N12-SX predicts that CsNaBr2 (P4/nmm) (+1.5% biaxial strain in the (001) plane, other dimensions held) has a calculated band gap Eg of 5.0 eV.

SevenNet-0 (machine-learned potential) gives Au4Ag5 (I4/mmm, tetragonal) a polycrystalline shear modulus in the Voigt-Reuss-Hill approximation of 12.77 GPa, an E_Hill of 36.84 GPa, an elastic stiffness constant C11 of 125.3 GPa, an elastic stiffness constant C12 of 96.20 GPa, an elastic stiffness constant C13 of 100.9 GPa and an elastic stiffness constant C33 of 124.0 GPa.

DFT-HSE06 gives MnCd2Bi3S6 (C2/m) (on the lattice of MnCo2Bi3S6) a density of states N(E) averaged over approximately EF ± 0.4 eV of 0.207 states/eV per atom, a spin polarisation near the Fermi level of 10.11 % and a maximum local spin moment of 3.242 Bohr magnetons.

PBE+U gives Tl2MnAlF7 (Imma, orthorhombic) a maximum local spin moment of 4.690 Bohr magnetons.

PET-OMat-S (machine-learned potential) gives Sc3Te2Se2 (C2/m) a lowest optical-branch frequency at the BZ center (negative for an imaginary mode) of 66.68 cm-1.

GW (G₀W₀@HSE06) gives zinc-blende cadmium selenide (F-43m, cubic) (+2.4% biaxial (110) strain at constant perpendicular cell length) a calculated band gap Eg of 1.6 eV. In experiments on unstrained CdSe (sphalerite, F-43m), the band gap is 1.7 eV (300 K, direct).

DFT-r2SCAN predicts that EuMnAlIn2 (P4/mmm, tetragonal) (remark: doubtful) has a cell volume per atom of 24 A^3/atom.

DFT-r2SCAN gives Ta8Nb2Pd (C2/m, monoclinic) ([010] axis strained uniaxially by -0.8%) a cell volume per atom of 18 A^3/atom.

DFT-PBEsol predicts that La3TiSb5 (P63/mcm) has a cell volume per atom of 27 A^3/atom.

N12 gives V4W3 (I4/mmm) a density of states N(E) averaged over approximately EF ± 0.2 eV of 1.071 states/eV per atom.

optPBE-vdW predicts that Co2PtPd8 (C2/m) has a density of states N(E) averaged over approximately EF ± 0.4 eV of 1.335 states/eV per atom, a spin polarisation near the Fermi level of -40.69 % and a maximum local spin moment of 2.088 Bohr magnetons.

rVV10 predicts that KrF3 (P2_1/c, monoclinic) (at 1 GPa) has a lowest optical-branch frequency at the BZ center (negative for an imaginary mode) of 37.85 cm-1.

WC gives Pd4Ag2AlZn (P4/mmm, tetragonal) a density of states N(E) averaged over approximately EF ± 0.2 eV of 0.271 states/eV per atom.

HSE06+D3 predicts that La2PbI2 (R-3m, rhombohedral) ((001) in-plane biaxial strain of -1%) has a cell volume per atom of 40 A^3/atom.

HSE12s gives fcc ruthenium a calculated band gap Eg of 0.0 eV. Experimentally, Ru (P63/mmc) has a band gap of 0 eV (a metal, no gap).

DFT-r2SCAN gives SrCuF4 (Cmcm, orthorhombic) an enthalpy of formation of -2.9 eV/atom.